DFT results

## orthorhombic ZnGaAlO4 in Imma, In_Zn defect, 1 out of 4
mBJ results
remark: doubtful
net spin magnetisation per cell: 0.254 μB
largest local magnetic moment (spin contribution): 0.098 μB

## YNi2B2C in I4/mmm, (100) surface, 3.5 Å film
PBE+rVV10L results
average DOS within approximately ±0.2 eV of the Fermi level: 0.553 states/eV per atom

## monoclinic SiGeO4(100) slab in P21, slab thickness = 4.3 Å
GGA-PBE results
remark: doubtful: it includes the strain energy of another functional's geometry
specific surface energy: 0.49 J/m2

## CrBr3 in R-3, neutral Br interstitial, 32-atom cell
r²SCAN results
computed maximum gap around the Fermi energy: 1.066 eV
computed HOMO-LUMO energy gap ΔEHL: 1.066 eV
measured: undoped CrBr3 (R-3): optical gap = 1.68 eV (4.2 K, optical absorption)

## monoclinic InGa3AsPSb2(010) slab in Cm, slab thickness = 8.4 Å
GGA-PBEsol results
specific surface energy: 0.53 J/m2

## CdCl2 in R-3m, sheet, 2 layers
LAK results
conduction band minimum below the vacuum level: 3.81 eV

## orthorhombic Mg2Hg in Pnma, neutral Hg_i defect, 24-atom supercell
GGA-PBEsol results
average DOS within approximately ±0.4 eV of the Fermi level: 0.331 states/eV per atom

## monoclinic Cd3MgZn4S5Se3 in Cm
GGA-PBE results
CBM effective mass: 0.13 m₀